Simulation summary

AlScLa2O6 (space group P4/mmm) by PBEsol (remark: without LO-TO splitting) → maximum zone-center phonon frequency (no LO-TO splitting) 754 cm^-1
TiGe (space group P4/nmm) by PBEsol → density 6.283 g/cm3, average nearest-neighbor distance 2.562 Å, unit cell dimension a 3.487 Å, c lattice constant 5.238 Å, mean distance between the germanium site and the 9 closest atoms 2.758 Å; vs measured: TiGe (orthorhombic, Pmm2): density 5.86 g/cm³
LiMg14BiO16 (space group P4/mmm), +2% biaxial strain in the (001) plane, other dimensions held by PBEsol → strain energy per atom 7.789 meV atom⁻¹, direction-averaged in-plane stress σ_ip (positive for tension) 6.320 GPa
Al6TaTi (space group C2/m) by PET-OMAD-S (machine-learned potential) → lowest optical phonon frequency at Γ (imaginary shown as negative) 145.2 cm^-1
AlAgMo3Nb3 (space group Pmm2), -1.2% uniaxial strain along [010] by PET-OMat-S (machine-learned potential) → volume 16.8 Å³ per atom
SiO2 (space group C2/c), -3% uniaxial strain along [010] by PBEsol (remark: without LO-TO splitting) → maximum zone-center phonon frequency (no LO-TO splitting) 1235 cm^-1; vs measured: unstrained SiO2 (P42/mnm): highest zone-centre phonon 966.2 cm⁻¹ (Raman)
SnZnN2 (space group Ima2) by PET-OMat-S+D3(BJ) (machine-learned potential) → Hill shear modulus 65.32 GPa, E_VRH 169.1 GPa, maximum zone-centre vibrational frequency of the computational cell 634.0 cm^-1, energy per atom referenced to the R3m atomic arrangement -45.01 meV atom⁻¹
Nb2SSeTe2 (space group P3m1) by rev-vdW-DF2 → density 6.537 g/cm3, average nearest-neighbor distance 2.668 Å, unit cell dimension a 3.491 Å, c lattice constant 13.29 Å, mean distance between the niobium site and the 6 closest atoms 2.679 Å